Compound  Symmetry  System  experimental value  Method  Remark  Result
CuAl  P-6m2, hexagonal  -  -  optB88-vdW  -  mean density of states in a window of roughly ±0.2 eV centred on E_F 0.247 states/eV per atom; average Fermi velocity 8.815 10⁵ m/s
Li2CAs2  I4/mmm  -  -  PET-OMat-S (machine-learned potential)  without LO-TO splitting  highest Γ-point phonon frequency 1037 cm⁻¹
Sc2GaN3  P-3m1  -  -  PET-MAD-S 1.6 (machine-learned potential)  -  V/N 10.6 Å³/atom
CuGaS2  R-3m, rhombohedral  -  -  MACE-MPA-0 (machine-learned potential)  -  G_VRH 19.97 GPa; E_Hill 54.76 GPa; elastic modulus C11 93.76 GPa; elastic modulus C12 38.88 GPa; elastic modulus C13 43.72 GPa; elastic modulus C33 257.6 GPa
Nb3CN2  I4/mmm, tetragonal  -  -  DFT (PBEsol)  -  minimum optical phonon frequency ω_min at the Γ point (imaginary modes negative) 126.2 cm⁻¹
TiAl  I41/amd  -  -  r2SCAN meta-GGA  -  mean density of states in a window of roughly ±0.2 eV centred on E_F 0.481 states/eV per atom; average Fermi velocity 3.380 10⁵ m/s; Drude plasma energy ħω_p averaged over directions 2.881 eV; ab-plane unscreened plasma frequency 2.748 eV; ω_p ∥ c 3.131 eV; (ρλ)_avg over directions 22.73 10⁻¹⁶ Ω m²
Li2HCl  P4/mmm, tetragonal  -  -  DFT (PBEsol)  -  V/N 13.3 Å³/atom
w-BN  -  at p = 4 GPa  BN (phase not stated) at ambient pressure: band gap 6.4 eV (300 K, indirect)  HSE06@PBE  -  computed bandgap 6.55 eV
MgTi3B8  P6/mmm, hexagonal  -  -  r2SCAN meta-GGA  doubtful: it includes the strain energy of another functional's geometry  formation energy referenced to the P6/mmm phases of MgB2 and TiB2 34.22 meV atom⁻¹
BAl2P3  Imm2, orthorhombic  -  -  PBEsol+D3(BJ)  -  V/N 17.0 Å³/atom
NaTl-type LiZn  Fd-3m  -  -  r2SCAN meta-GGA  -  mean density of states in a window of roughly ±0.2 eV centred on E_F 0.288 states/eV per atom; average Fermi velocity 10.76 10⁵ m/s
elpasolite Cs2AgSbCl6  -  at p = 2 GPa  -  HSE06@PBE  -  computed bandgap 2.13 eV
NiSn2  P-3m1  -  -  r2SCAN meta-GGA  -  minimum optical phonon frequency ω_min at the Γ point (imaginary modes negative) 82.81 cm⁻¹
ordered In0.5Ga0.5N  P3m1, trigonal  (0001)-plane biaxial strain: +2.4%  In0.5Ga0.5N (alloy, wurtzite, P63mc): band gap 1.75 eV (film, 295 K, optical absorption)  HSE06@PBE  -  computed E_g (direct) 1.289 eV
Ca3BN3  P4/mmm  -2.4% biaxial strain in the (001) plane  -  PBEsol on HSE06 bands + SOC  -  mean mobility of electrons over crystal directions at room temperature 116.7 cm²/Vs; electron mobility at room temperature averaged over directions in the strained plane 107.2 cm²/Vs; 300 K electron mobility, perpendicular to the plane of strain 135.6 cm²/Vs
BeO  P42/mnm  +1.5% shear strain between [100] and [001]  -  PBEsol on HSE06 bands + SOC  -  mean mobility of electrons over crystal directions at room temperature 443.6 cm²/Vs